Calculated properties

1. Lu2CCl2 (R-3m), at 1 GPa: HSE06+D3 average volume per atom 20.1 Å3/atom
2. Al4PAsSb2 (Cm), -3% uniaxial strain along [001]: HSE06 average volume per atom 24.8 Å3/atom
3. MgNiGaO4 (Imma): MACE-MPA-0 (machine-learned potential) average volume per atom 10.3 Å3/atom
4. wurtzite-stannite Cu2ZnGeS4 (Pmn2_1), +0.8% strain applied along the [010] axis: r2SCAN average volume per atom 18.6 Å3/atom
5. AgIn3P2Te2 (P-4m2): N12 average volume per atom 28.9 Å3/atom
6. Ba2AlPbS6 (P4/mmm): MACE-MPA-0 (machine-learned potential) average volume per atom 25.6 Å3/atom
7. Mg2TiO4 (I4/mmm): r2SCAN average volume per atom 11.1 Å3/atom
8. CoPt (P-3m1), -0.5% biaxial strain in the (0001) plane: SevenNet-l3i5 (machine-learned potential) (remark: doubtful: it relaxed to a cell whose proportions differ from the given one's by over 8%) average volume per atom 13.9 Å3/atom [lab value: unstrained CoPt (P4/mmm): volume = 13.34 Å³/atom (diffraction)]
9. MoPtCo6 (P4/mmm): PET-OMat-S (machine-learned potential) average volume per atom 11.8 Å3/atom
10. MgPdAu6 (I4/mmm), (001) plane strained biaxially by -2.4%: TPSS average volume per atom 16.8 Å3/atom
11. LiNbIrAl (P4_222): optPBE-vdW average volume per atom 15.2 Å3/atom
12. BaLaNiPO6 (Cm): CHGNet 0.3.0 (machine-learned potential) average volume per atom 11.7 Å3/atom
13. CI3F3Si (C2/m): r2SCAN+D3(BJ)+SOC average volume per atom 29.4 Å3/atom
14. BaAu2HfSe4 (I222): PET-OMAD-S (machine-learned potential) average volume per atom 27.3 Å3/atom
15. CaMgTi4O8 (Amm2): MACE-MPA-0 (machine-learned potential) average volume per atom 10.6 Å3/atom
16. Sn5C4O (Immm), (001) plane strained biaxially by +3%: r2SCAN average volume per atom 14.5 Å3/atom